Q: What does r2SCAN give for In₁₆O₁₇ (102) [Cm, No. 8]?
A: The surface energy is 0.73 J/m².

Q: What does r2SCAN+rVV10 give for Ge2Te3 [R-3]?
A: The barrier to sliding is 2.50 meV/Å² and the barrier to sliding, at the harder gap if there are two is 2.50 meV/Å².

Task: estimate the r2SCAN+U result for Tl₂VO₃ [Pnma, No. 62].
Answer: formation energy -1.68 eV per atom

Q: What does r2SCAN+rVV10 give for LiCu₂Bi₉ [P3m1, No. 156]?
A: The formation energy is 0.03 eV per atom.

Q: What does r2SCAN+D4 give for selenium(II) chloride (001) [P2₁2₁2₁, No. 19]?
A: The surface energy is 0.08 J/m².

Task: estimate the r2SCAN result for AlCrP₂O₂N₄ [P2₁/m, No. 11].
Answer: shear modulus 168 GPa and Young's modulus 410 GPa

Task: estimate the r2SCAN result for lithium alanate [Cmmm, No. 65].
Answer: shear modulus 31 GPa and Young's modulus 74 GPa

Task: estimate the PBEsol result for SmMg3Bi [P4/nmm].
Answer: bulk modulus 47 GPa

Task: estimate the r2SCAN+rVV10 result for Pt₃Pb₂Sb [Cmcm, No. 63].
Answer: volume 21.6 Å³ per atom

Task: estimate the r2SCAN+rVV10 result for Hg2Cd2ZnTe5 [I-4m2].
Answer: bulk modulus 45 GPa

Q: What does r2SCAN give for Na₂Al₄O₇ [P1̄, No. 2]?
A: The energy above competing phases is 41 meV/atom.

Q: What does HSE06 give for stannite copper cadmium germanium selenide?
A: The computed least direct gap is 0.93 eV, the density is 5.58 g/cm³ and the energy above competing phases is -13 meV/atom.
Experimentally, it has a band gap of 1.29 eV (300 K) and a density of 5.707 g/cm³ (stannite, 300 K, X-ray).